PBE run on Li2Bi2Se3S (space group Imm2), (100) surface, 14.0 Å film finished: electron affinity = 4.02 eV
PBE+U run on (110)-oriented anatase titania surface (space group I4₁/amd), 4.0 Å film finished: electron affinity = 3.40 eV; vs measured: TiO2 (anatase, I41/amd): electron affinity 3.9 eV
HSE06 run on Si₃H, atomically thin sheet, with Br for the outermost H finished: electron affinity = 4.23 eV
r²SCAN+rVV10 run on As₄S₃Se₃, atomically thin sheet (remark: doubtful) finished: electron affinity = 4.39 eV
PBE run on Pb4S3Se (space group R-3m), (10-10) surface, 4.9 Å film finished: electron affinity = 3.35 eV
r²SCAN+D3(BJ) run on CdTeMoO₆ (space group P4̄2₁m), atomically thin sheet, 1 layer finished: electron affinity = 4.69 eV
LDA run on (0001)-oriented β-silicon nitride surface, 7.3 Å film finished: electron affinity = 4.36 eV; vs measured: Si3N4 (amorphous): electron affinity 2.1 eV
RPBE run on (110)-oriented rock salt strontium telluride surface (space group Fm3̄m), 7.1 Å film finished: electron affinity = 2.65 eV; vs measured: SrTe (Fm-3m): electron affinity 2.4 eV (temperature dependence of conductivity and thermionic emission)
PBE run on Sn₂PtSSe₅ (space group Cm), atomically thin sheet, 2 layers (remark: doubtful) finished: electron affinity = 4.87 eV
r²SCAN+D3(BJ) run on SnSSe (space group P3m1), atomically thin sheet, 3 layers (remark: doubtful) finished: electron affinity = 5.24 eV
PBE0@PBE run on (112̄0)-oriented MgZn₂S₂Se surface (space group P3m1), 5.9 Å film finished: electron affinity = 2.76 eV
LDA run on (101̄0)-oriented InAlS₃ surface (space group R3̄), 3.7 Å film finished: electron affinity = 4.78 eV
PBE+D3(BJ) run on (010)-oriented SnSiO₄ surface (space group Cmmm), 9.8 Å film finished: electron affinity = 5.71 eV
revPBE+D3(BJ) run on SnGeS₂Se₂ (space group Pm), atomically thin sheet, 1 layer (remark: doubtful) finished: electron affinity = 5.30 eV
r2SCAN run on (110)-oriented antifluorite magnesium stannide surface, 11.9 Å film finished: electron affinity = 3.74 eV
LDA run on 3R-MoSSe (space group R3m), atomically thin sheet, 1 layer (remark: doubtful) finished: electron affinity = 4.56 eV